First-principles data

| Formula | Space group | Case | Functional | Average volume per atom [Å3/atom] | observed |
|---|---|---|---|---|---|
| orthorhombic Pb₃Se₄ | Pbam, No. 55 | - | r2SCAN meta-GGA | 30.6 | - |
| monoclinic ordered MoS₁.₅Se₀.₅ | Pm, No. 6 | - | DFT-LDA | 17.5 | - |
| cubic AgAuY₂ | Fm3̄m, No. 225 | - | HSE06 hybrid DFT | 23.6 | - |
| tetragonal Ga₂Al₂Ba | I4/mmm, No. 139 | - | HSE06 hybrid DFT | 22.5 | - |
| marcasite iron ditelluride | - | 3 GPa | mBEEF | 20.0 | FeTe2 (Pnnm) at ambient pressure: volume = 21.44 Å³/atom (diffraction) |
| rhombohedral AlCuRu₄Mo₂ | R3̄m, No. 166 | - | GGA-PBEsol | 13.7 | - |
| rhombohedral In₅P₂AsSb₂ | R3m, No. 160 | - | MACE-MPA-0 (machine-learned potential) | 30.8 | - |
| K2Te | Fm-3m | +3% uniaxial strain along [001] | HSE06 hybrid DFT | 46.5 | unstrained K2Te (Fm-3m): volume = 46.50 Å³/atom (diffraction) |
| rhombohedral AuCs₂Br | R3m, No. 160 | - | GGA-PBEsol | 45.4 | - |
| tetragonal Ni₂VSi₃ | P4̄m2, No. 115 | - | HISS | 12.9 | - |
| trigonal Pt₅S₃Se₅Te₂ | P3m1, No. 156 | 2 GPa | optB88-vdW | 21.1 | - |
| tetragonal Al₃Zr₂ | P4/m, No. 83 | - | optB88-vdW | 18.7 | - |
| Sr2ZrTiO6 | C2/m | +0.8% biaxial strain in the (001) plane | r2SCAN meta-GGA | 13.0 | - |
| KTlAu4Nb2S8 | Pm | - | PBE0 | 28.2 | - |
| monoclinic GaAg₆ | C2/m, No. 12 | - | GGA-PBEsol | 16.5 | - |
| orthorhombic SnRh₂Ti | Fmmm, No. 69 | - | r2SCAN meta-GGA | 15.5 | - |
| orthorhombic W₂Pd₂TiHf | Imm2, No. 44 | - | r2SCAN meta-GGA | 17.0 | - |
| orthorhombic NiLi₂O₂ | - | - | r²SCAN+rVV10 | 9.1 | volume = 9.39 Å³/atom (diffraction) |
| tetragonal CuKH₂ | I4̄2d, No. 122 | - | PET-MAD-S 1.6+D3(BJ) (machine-learned potential) | 12.9 | - |
| Y2SiMoO8 | I-4 | +2.4% biaxial strain in the (001) plane | GGA-PBEsol | 11.8 | - |
| CsCl-type ZnY | - | - | PET-OMAD-S (machine-learned potential) | 21.8 | volume = 22.90 Å³/atom (diffraction) |
| delafossite silver aluminate | R3̄m, No. 166 | - | GGA-PBEsol | 10.9 | AgAlO2 (P63/mmc): volume = 11.09 Å³/atom (diffraction) |
| Cr3Si-type PtTa₃ | - | - | MACE-MPA-0 (machine-learned potential) | 17.1 | - |
| Au2Al | Cmmm | - | SCAN+rVV10 | 15.9 | - |